Simulation summary

Cd₅ZnO₆ (space group C2/m, no. 12), oxygen-site hydrogen (HO) (site 1 of 2), 1 in 18
functional: r²SCAN
calculated largest gap near EF: 0.998 eV
calculated HOMO-LUMO gap: 0.000 eV
expt.: Cd5ZnO6 (alloy, Fm-3m): optical gap = 2.88 eV (film, optical absorption)

ordered In₀.₂Al₀.₈P₀.₂As₀.₈ (space group Imm2, no. 44), neutral interstitial hydrogen atom (Hᵢ), 50-atom cell, from the pure elements
functional: LAK
remark: doubtful: it includes the strain energy of another functional's geometry
E_f: 2.30 eV

FePd₃Cu (space group Cmcm, no. 63)
functional: PET-OMat-S (machine-learned potential)
bulk modulus B0: 153 GPa

(100)-oriented inverse trirutile Cr₂WO₆ surface (space group P4₂/mnm, no. 136), 4.6 Å film
functional: r²SCAN
remark: not the ground state
largest on-site spin moment: 2.423 μ_B